Calculated properties

Task: estimate the r²SCAN+rVV10 result for Sc2TeSe2 [Immm] (temp. 600 K).
Answer: a-axis lattice thermal conductivity 3.3 W/mK, κL along b 3.6 W/mK and phonon thermal conductivity parallel to c 2.1 W/mK

Task: estimate the DFT-r2SCAN result for Rb2Pt(IO3)6 [R-3] (temp. 600 K).
Answer: lattice contribution to the thermal conductivity 0.92 W/mK, monoisotopic lattice thermal conductivity 0.92 W/mK, lattice contribution to the thermal conductivity with 100 nm grains 0.86 W/mK, lattice component of thermal diffusivity 0.39 mm²/s, constant-volume heat capacity 2.39 MJ/(m³ K) and heat-capacity-weighted anharmonic linewidth-to-frequency ratio in percent 6.2

Task: estimate the DFT-r2SCAN result for Rb2CaP2O6 [R-3m] (temp. 600 K).
Answer: a-axis lattice thermal conductivity 1.3 W/mK, κL along b 1.3 W/mK and phonon thermal conductivity parallel to c 1.1 W/mK

Q: What does DFT-r2SCAN give for BeCN2 [I-42d] (at 600 K)?
A: The a-axis lattice thermal conductivity is 8.0 W/mK, the κL along b is 8.0 W/mK and the phonon thermal conductivity parallel to c is 13 W/mK.

Q: What does DFT-r2SCAN give for GaCr5Se8 [F-43m] (temp. 300 K) (remark: metallic, and in good metals electrons carry most of the heat; the lattice part leaves out scattering by electrons, so may be too high)?
A: The lattice contribution to the thermal conductivity is 8.8 W/mK, the monoisotopic lattice thermal conductivity is 9.0 W/mK, the lattice contribution to the thermal conductivity with 100 nm grains is 4.3 W/mK, the lattice component of thermal diffusivity is 4.8 mm²/s, the constant-volume heat capacity is 1.82 MJ/(m³ K) and the heat-capacity-weighted anharmonic linewidth-to-frequency ratio in percent is 0.84.

Q: What does r²SCAN+U give for SrFe2O4 [P21/m] (temp. 600 K)?
A: The lattice contribution to the thermal conductivity is 3.7 W/mK, the monoisotopic lattice thermal conductivity is 3.7 W/mK, the lattice contribution to the thermal conductivity with 100 nm grains is 2.9 W/mK, the lattice component of thermal diffusivity is 1.2 mm²/s, the constant-volume heat capacity is 3.12 MJ/(m³ K) and the heat-capacity-weighted anharmonic linewidth-to-frequency ratio in percent is 5.4.

Task: estimate the DFT-r2SCAN result for NdSF [P4/nmm] (temp. 600 K).
Answer: lattice contribution to the thermal conductivity 2.7 W/mK, monoisotopic lattice thermal conductivity 2.7 W/mK, lattice contribution to the thermal conductivity with 100 nm grains 2.2 W/mK, lattice component of thermal diffusivity 1.2 mm²/s, constant-volume heat capacity 2.25 MJ/(m³ K) and heat-capacity-weighted anharmonic linewidth-to-frequency ratio in percent 4.5

Q: What does r²SCAN+rVV10 give for BaMg2Sb2 [I4/mmm] (temp. 600 K)?
A: The lattice contribution to the thermal conductivity is 1.1 W/mK, the monoisotopic lattice thermal conductivity is 1.1 W/mK, the lattice contribution to the thermal conductivity with 100 nm grains is 0.94 W/mK, the lattice component of thermal diffusivity is 0.82 mm²/s, the constant-volume heat capacity is 1.34 MJ/(m³ K) and the heat-capacity-weighted anharmonic linewidth-to-frequency ratio in percent is 4.9.

Task: estimate the r²SCAN+rVV10 result for K3BP2 [C2/c] (temp. 300 K).
Answer: a-axis lattice thermal conductivity 1.2 W/mK, κL along b 0.86 W/mK and phonon thermal conductivity parallel to c 1.3 W/mK

Task: estimate the DFT-r2SCAN result for BaAl2SiS6 [P1] (temp. 300 K).
Answer: a-axis lattice thermal conductivity 1.2 W/mK, κL along b 1.3 W/mK and phonon thermal conductivity parallel to c 1.2 W/mK

Q: What does DFT-r2SCAN give for Ti5Si4 [P41212] (temp. 600 K) (remark: metallic, and in good metals electrons carry most of the heat; the lattice part leaves out scattering by electrons, so may be too high)?
A: The lattice contribution to the thermal conductivity is 4.5 W/mK, the monoisotopic lattice thermal conductivity is 4.5 W/mK, the lattice contribution to the thermal conductivity with 100 nm grains is 3.5 W/mK, the lattice component of thermal diffusivity is 1.7 mm²/s, the constant-volume heat capacity is 2.63 MJ/(m³ K) and the heat-capacity-weighted anharmonic linewidth-to-frequency ratio in percent is 1.1.

Task: estimate the DFT-r2SCAN result for Sc2OSe2 [C2/m] (temp. 300 K).
Answer: a-axis lattice thermal conductivity 5.9 W/mK, κL along b 11 W/mK and phonon thermal conductivity parallel to c 4.3 W/mK

Task: estimate the r²SCAN+rVV10 result for MgBe2Te3 [Cc] (temp. 600 K).
Answer: lattice contribution to the thermal conductivity 6.8 W/mK, monoisotopic lattice thermal conductivity 7.2 W/mK, lattice contribution to the thermal conductivity with 100 nm grains 4.1 W/mK, lattice component of thermal diffusivity 4.4 mm²/s, constant-volume heat capacity 1.55 MJ/(m³ K) and heat-capacity-weighted anharmonic linewidth-to-frequency ratio in percent 1.6

Q: What does DFT-r2SCAN give for Ca3SeS2 [P-3m1] (at 600 K)?
A: The a-axis lattice thermal conductivity is 5.0 W/mK, the κL along b is 5.0 W/mK and the phonon thermal conductivity parallel to c is 4.2 W/mK.

Task: estimate the DFT-r2SCAN result for β-Si3N4 [P63/m] (temp. 600 K).
Answer: a-axis lattice thermal conductivity 54 W/mK, κL along b 54 W/mK and phonon thermal conductivity parallel to c 130 W/mK

Task: estimate the DFT-r2SCAN result for paracostibite (CoSbS) (temp. 300 K).
Answer: a-axis lattice thermal conductivity 16 W/mK, κL along b 17 W/mK and phonon thermal conductivity parallel to c 13 W/mK
In experiments on CoSbS (Pbca), the thermal conductivity is 7.86 W/(m K) (polycrystal, 98% dense, 300 K, laser flash with DSC heat capacity).

Task: estimate the DFT-r2SCAN result for CaSnO2S [P4mm] (at 600 K).
Answer: lattice contribution to the thermal conductivity 6.4 W/mK, monoisotopic lattice thermal conductivity 6.5 W/mK, lattice contribution to the thermal conductivity with 100 nm grains 4.7 W/mK, lattice component of thermal diffusivity 2.8 mm²/s, constant-volume heat capacity 2.30 MJ/(m³ K) and heat-capacity-weighted anharmonic linewidth-to-frequency ratio in percent 3.3

Task: estimate the r²SCAN+rVV10 result for Sr2TeSe [R-3m] (temp. 600 K).
Answer: a-axis lattice thermal conductivity 3.4 W/mK, κL along b 3.4 W/mK and phonon thermal conductivity parallel to c 3.9 W/mK

Q: What does r²SCAN+U give for CaFe3O(PO4)3 [P21/m] (temp. 600 K)?
A: The a-axis lattice thermal conductivity is 1.3 W/mK, the κL along b is 2.4 W/mK and the phonon thermal conductivity parallel to c is 1.3 W/mK.

Q: What does DFT-r2SCAN give for MgGa2GeN4 [I-42m] (at 600 K)?
A: The a-axis lattice thermal conductivity is 38 W/mK, the κL along b is 38 W/mK and the phonon thermal conductivity parallel to c is 38 W/mK.

Task: estimate the r²SCAN+rVV10 result for BiScSe3 [R3m] (temp. 300 K).
Answer: a-axis lattice thermal conductivity 4.2 W/mK, κL along b 4.2 W/mK and phonon thermal conductivity parallel to c 1.4 W/mK

Q: What does DFT-r2SCAN give for Ba2Ta2TeO10 [Pbca] (temp. 300 K)?
A: The lattice contribution to the thermal conductivity is 2.3 W/mK, the monoisotopic lattice thermal conductivity is 2.4 W/mK, the lattice contribution to the thermal conductivity with 100 nm grains is 1.7 W/mK, the lattice component of thermal diffusivity is 1.1 mm²/s, the constant-volume heat capacity is 2.10 MJ/(m³ K) and the heat-capacity-weighted anharmonic linewidth-to-frequency ratio in percent is 1.8.

Task: estimate the r²SCAN+rVV10 result for K6CoSe4 [P63mc] (temp. 300 K).
Answer: a-axis lattice thermal conductivity 0.98 W/mK, κL along b 0.98 W/mK and phonon thermal conductivity parallel to c 1.1 W/mK

Task: estimate the DFT-r2SCAN result for La2HfO5 [Cmcm] (temp. 300 K).
Answer: lattice contribution to the thermal conductivity 5.6 W/mK, monoisotopic lattice thermal conductivity 5.6 W/mK, lattice contribution to the thermal conductivity with 100 nm grains 4.0 W/mK, lattice component of thermal diffusivity 2.9 mm²/s, constant-volume heat capacity 1.95 MJ/(m³ K) and heat-capacity-weighted anharmonic linewidth-to-frequency ratio in percent 2.5